DFT results

## SnS₂, 2D sheet, two layers, turned 180°, S over Sn
PBE+D3(BJ) results
a-axis length: 3.666 Å
average distance from each atom to its closest neighbor: 2.584 Å
thickness d from the bottommost to the topmost atom: 8.817 Å
center-to-center interlayer distance: 5.853 Å

## SnSb₂Te₄, 2D sheet, two layers, parallel, Te over Te
rVV10 results
a-axis length: 4.401 Å
average distance from each atom to its closest neighbor: 3.113 Å
thickness d from the bottommost to the topmost atom: 26.43 Å
center-to-center interlayer distance: 15.12 Å

## BiSbSe₃, 2D sheet, two layers, turned 180°, Se over Se
PBE+D3(BJ) results
a-axis length: 4.057 Å
average distance from each atom to its closest neighbor: 2.857 Å
thickness d from the bottommost to the topmost atom: 17.46 Å
center-to-center interlayer distance: 10.50 Å

## ZrTiSi₂ in Pmn2₁
GGA-PBE results
a-axis length: 3.729 Å
lattice parameter b: 6.769 Å
c lattice constant: 5.182 Å
mass density: 4.958 g/cm³
average distance from each atom to its closest neighbor: 2.546 Å
mean nearest-neighbour (NN) distance of titanium for a coordination number of 7: 2.656 Å

## SnBiSbS₄, 2D sheet, two layers, turned 180°, S over a deeper S
rev-vdW-DF2 results
a-axis length: 3.998 Å
average distance from each atom to its closest neighbor: 2.784 Å
thickness d from the bottommost to the topmost atom: 22.69 Å
center-to-center interlayer distance: 12.69 Å

## HgPbO₃ in R3̄c
GGA-PBEsol results
a-axis length: 5.809 Å
c lattice constant: 14.49 Å
mass density: 10.72 g/cm³
average distance from each atom to its closest neighbor: 2.187 Å
mean nearest-neighbour (NN) distance of lead for a coordination number of 6: 2.187 Å

## PdAuSn8 in C222
r²SCAN results
a-axis length: 6.498 Å
lattice parameter b: 11.69 Å
c lattice constant: 6.535 Å
mass density: 8.385 g/cm³
average distance from each atom to its closest neighbor: 2.816 Å
mean nearest-neighbour (NN) distance of tin for a coordination number of 4: 2.958 Å

## ZrS2, sheet, two layers, turned 180°, S over a deeper S
PBE+D3(BJ) results
a-axis length: 3.638 Å
average distance from each atom to its closest neighbor: 2.557 Å
thickness d from the bottommost to the topmost atom: 8.737 Å
center-to-center interlayer distance: 5.818 Å

## Zr₃O in P6₃22
GGA-PBEsol results
a-axis length: 5.587 Å
c lattice constant: 5.158 Å
mass density: 6.899 g/cm³
average distance from each atom to its closest neighbor: 2.251 Å
mean nearest-neighbour (NN) distance of zirconium for a coordination number of 2: 2.251 Å
experiment: Zr3O (P6322): a = 5.617, c = 5.185 Å (powder, doped, neutron diffraction)

## PdPb₄ in Ccce
GGA-PBEsol results
a-axis length: 6.709 Å
lattice parameter b: 12.19 Å
c lattice constant: 6.567 Å
mass density: 11.56 g/cm³
average distance from each atom to its closest neighbor: 2.862 Å
mean nearest-neighbour (NN) distance of palladium for a coordination number of 8: 2.882 Å

## PtSe2, sheet, two layers, parallel, Se over Se
PBE+D3(BJ) results
a-axis length: 3.704 Å
average distance from each atom to its closest neighbor: 2.517 Å
thickness d from the bottommost to the topmost atom: 8.828 Å
center-to-center interlayer distance: 6.173 Å

## PtSSe, sheet, two layers, parallel, Se over S
PBE+D3(BJ) results
a-axis length: 3.620 Å
average distance from each atom to its closest neighbor: 2.444 Å
thickness d from the bottommost to the topmost atom: 8.652 Å
center-to-center interlayer distance: 6.074 Å

## HfSTe, sheet
PBE+D3(BJ) results
a-axis length: 3.756 Å
average distance from each atom to its closest neighbor: 2.651 Å
thickness d from the bottommost to the topmost atom: 3.218 Å

## Ti3AlC in Pm-3m
GGA-PBEsol results
a-axis length: 4.143 Å
mass density: 4.265 g/cm³
average distance from each atom to its closest neighbor: 2.243 Å
mean nearest-neighbour (NN) distance of aluminum for a coordination number of 12: 2.929 Å
experiment: a = 4.16 Å (perovskite)

## Ti₂WMoSi₄ in Pmm2
GGA-PBEsol results
a-axis length: 3.044 Å
lattice parameter b: 8.010 Å
c lattice constant: 4.700 Å
mass density: 7.068 g/cm³
average distance from each atom to its closest neighbor: 2.599 Å
mean nearest-neighbour (NN) distance of titanium for a coordination number of 12: 2.747 Å

## ZrSSe in I2₁2₁2₁
GGA-PBE results
a-axis length: 6.159 Å
lattice parameter b: 6.319 Å
c lattice constant: 10.81 Å
mass density: 3.194 g/cm³
average distance from each atom to its closest neighbor: 2.461 Å
mean nearest-neighbour (NN) distance of zirconium for a coordination number of 4: 2.483 Å

## ScInN₂ in R3̄m
GGA-PBE results
a-axis length: 3.283 Å
c lattice constant: 15.75 Å
mass density: 6.366 g/cm³
average distance from each atom to its closest neighbor: 2.286 Å
mean nearest-neighbour (NN) distance of scandium for a coordination number of 6: 2.265 Å

## TiSe2, sheet, two layers, parallel, Se over a deeper Se
PBE+D3(BJ) results
a-axis length: 3.478 Å
average distance from each atom to its closest neighbor: 2.543 Å
thickness d from the bottommost to the topmost atom: 9.069 Å
center-to-center interlayer distance: 5.933 Å

## TaNbCN in P3m1
r²SCAN results
a-axis length: 2.999 Å
c lattice constant: 5.731 Å
mass density: 11.15 g/cm³
average distance from each atom to its closest neighbor: 2.239 Å
mean nearest-neighbour (NN) distance of niobium for a coordination number of 6: 2.253 Å

## SiS2-type BeBr₂
PBE+D3(BJ) results
a-axis length: 5.505 Å
lattice parameter b: 10.42 Å
c lattice constant: 5.499 Å
mass density: 3.554 g/cm³
average distance from each atom to its closest neighbor: 2.189 Å
mean nearest-neighbour (NN) distance of bromine for a coordination number of 2: 2.189 Å
experiment: a = 5.569, b = 10.405, c = 5.543 Å (diffraction, on the paper's own axes), density 3.465 g/cm³ (orthorhombic, 298 K)

## simple hexagonal Sn
r²SCAN results
a-axis length: 3.246 Å
c lattice constant: 3.021 Å
mass density: 7.152 g/cm³
average distance from each atom to its closest neighbor: 3.021 Å
mean nearest-neighbour (NN) distance of tin for a coordination number of 8: 3.189 Å
experiment: Sn (phase not stated): density 7.3 g/cm³ (293 K, higher of two allotrope values)

## TaNbC₂ in P6̄m2
GGA-PBE results
a-axis length: 3.056 Å
c lattice constant: 5.752 Å
mass density: 10.63 g/cm³
average distance from each atom to its closest neighbor: 2.274 Å
mean nearest-neighbour (NN) distance of niobium for a coordination number of 6: 2.280 Å

## SnBiSbTe₄, 2D sheet, two layers, parallel, Te over a deeper Te
rev-vdW-DF2 results
a-axis length: 4.387 Å
average distance from each atom to its closest neighbor: 3.096 Å
thickness d from the bottommost to the topmost atom: 25.18 Å
center-to-center interlayer distance: 13.98 Å

## PtTe, 2D sheet, two layers, turned 180°, Te over Te
rev-vdW-DF2 results
a-axis length: 4.011 Å
average distance from each atom to its closest neighbor: 2.635 Å
thickness d from the bottommost to the topmost atom: 11.20 Å
center-to-center interlayer distance: 7.229 Å